monoclinic Ba1 Ca1 Cd1 Ga2 Ge1 O8 (space group Pc) | a hybrid's calculation of manganese's light (HSE06 ΔSCF on r²SCAN+U's structure, scaled to measurement) | Mn²⁺ photoluminescence (PL) energy: 2.23 eV
tetragonal O4 Si1 Zn2 (space group I-42d) | a hybrid's calculation of manganese's light (HSE06 ΔSCF on r²SCAN+U's structure, scaled to measurement) | Mn²⁺ photoluminescence (PL) energy: 2.31 eV